* Ba2OS [R-3m]: HSE06 hybrid DFT a 4.191 Å, c-axis length 20.84 Å, mass density 5.071 g/cm^3, ⟨d_NN⟩ 2.918 Å
* C15 Laves phase V2Ta, -1% uniaxial strain parallel to [110]: PET-OMat-S (machine-learned potential) softest optical mode frequency at q = 0 (negative if unstable) 147.4 cm^-1
* AlFe4VSi2 [R-3m], under biaxial strain of -2.25% in the (10-10) plane: HSE06 hybrid DFT theoretical band gap 1.4 eV
* AlLaSi [P-6m2], in the unit cell of LaAlGe: HSE06 hybrid DFT (remark: doubtful) ⟨v_F⟩ 4.333 10⁵ m/s
* ordered AlAs0.25Sb0.75 [P3m1]: GGA-PBEsol Hill-averaged shear modulus G_H 29.43 GPa, Young's modulus (Voigt–Reuss–Hill average) 75.28 GPa, elastic stiffness constant C11 99.45 GPa, elastic stiffness constant C12 38.77 GPa, elastic stiffness constant C13 29.36 GPa
* Ag2HgGeS4 [I-42m]: MS2 theoretical band gap 0.4 eV
* pyrite-type SiAs2 [Pa-3]: PET-OMAD-S (machine-learned potential) average volume per atom 18 Å3/atom [experiment: volume = 18.21 Å³/atom (diffraction)]
* Ti6Si2C [P-62m]: GAM formation enthalpy -0.7 eV per atom